DFT results

HSE06+D3 gives Li2TiCl6 (R-3, #148) (remark: without LO-TO splitting) a highest phonon wavenumber at q = 0 (without LO–TO splitting) of 392 cm^-1.
r2SCAN gives Ga2GeSe (I-42d, #122) (pressure: 4 GPa) (remark: without LO-TO splitting) a highest phonon wavenumber at q = 0 (without LO–TO splitting) of 315 cm^-1.
PBEsol predicts that Hf4PtPd (P4/mmm, #123) (remark: without LO-TO splitting) has a highest phonon wavenumber at q = 0 (without LO–TO splitting) of 177 cm^-1.
PBEsol predicts that half-Heusler TiPtGe (F-43m) (+3% biaxial strain in the (110) plane) (remark: without LO-TO splitting) has a highest phonon wavenumber at q = 0 (without LO–TO splitting) of 240 cm^-1.
PBEsol predicts that Bi2O2S (P-3m1, #164) (remark: without LO-TO splitting) has a highest phonon wavenumber at q = 0 (without LO–TO splitting) of 376 cm^-1.
r2SCAN predicts that Cs2TaOI4Br (I4mm, #107) (remark: without LO-TO splitting) has a highest phonon wavenumber at q = 0 (without LO–TO splitting) of 948 cm^-1.
PET-OMat-S (machine-learned potential) predicts that Y2Fe2CSi2 (C2/m, #12) (pressure: 1.5 GPa) (remark: without LO-TO splitting) has a highest phonon wavenumber at q = 0 (without LO–TO splitting) of 871 cm^-1.
HSE06 predicts that IrSb (P63/mmc, #194) (uniaxially strained by +2.4% along [1-100]) (remark: without LO-TO splitting) has a highest phonon wavenumber at q = 0 (without LO–TO splitting) of 191 cm^-1.
PBEsol gives Pb6S5 (C2/m, #12) (biaxial ε∥ = -1%, (001) plane) (remark: without LO-TO splitting) a highest phonon wavenumber at q = 0 (without LO–TO splitting) of 231 cm^-1.
PET-OMat-S (machine-learned potential) gives Mn4Pd3Ni (P4/mmm, #123) (remark: without LO-TO splitting) a highest phonon wavenumber at q = 0 (without LO–TO splitting) of 228 cm^-1.
PBEsol predicts that Ti4C2PSe (P-6m2, #187) (remark: without LO-TO splitting) has a highest phonon wavenumber at q = 0 (without LO–TO splitting) of 597 cm^-1.
In experiments on unstrained Ca2CuO3 (Immm), the highest zone-centre phonon is 670 cm⁻¹ (powder, FTIR transmission). PET-OMat-S (machine-learned potential) predicts that Ca2CuO3 (Immm) (-3% uniaxial strain along [100], other dimensions held) (remark: without LO-TO splitting) has a highest phonon wavenumber at q = 0 (without LO–TO splitting) of 629 cm^-1.
HSEsol predicts that Ca2MoO5 (C2) (at 9 GPa) (remark: without LO-TO splitting) has a highest phonon wavenumber at q = 0 (without LO–TO splitting) of 875 cm^-1.
HSE06 gives Ta4C (I41/amd, #141) (remark: without LO-TO splitting) a highest phonon wavenumber at q = 0 (without LO–TO splitting) of 634 cm^-1.
When GaS (3R rhombohedral R-3m) is measured, the highest zone-centre phonon is 362 cm⁻¹ (film, Raman). r2SCAN+D3(BJ) predicts that GaS (R-3m, #166) ([11-20], [0001] shear strain component = +1.5%) (remark: without LO-TO splitting) has a highest phonon wavenumber at q = 0 (without LO–TO splitting) of 367 cm^-1.
r2SCAN+rVV10 predicts that PtSe6Br2 (P-1) (remark: without LO-TO splitting) has a highest phonon wavenumber at q = 0 (without LO–TO splitting) of 277 cm^-1.